Simulation summary

rock-salt LaS (Fm-3m), +3% biaxial strain in the (001) plane, other dimensions held; PBE+D3(BJ); calculated band gap 0.00 eV [experiment: unstrained LaS (Fm-3m): band gap = 0 eV (a metal, no gap)]
L11 PtCu (R-3m), +4.5% uniaxial strain along [0001]; DFT (PBE) (remark: doubtful); density of states within about 0.2 eV of the Fermi level 0.423 states/eV per atom; uniaxial stress, positive in tension 9.743 GPa
TaMo (Pm-3m), on the lattice of WMo; EAM (force field); shear modulus (Hill average) 95.66 GPa; Young's modulus (Hill average) 256.0 GPa; elastic constant C11 359.3 GPa; elastic constant C12 215.2 GPa; elastic constant C44 115.6 GPa; Poisson's ratio (Hill average) 0.338
AlB2-type zirconium boride, at p = 10 GPa; r2SCAN meta-GGA (remark: doubtful); Drude plasma energy (along c) 4.527 eV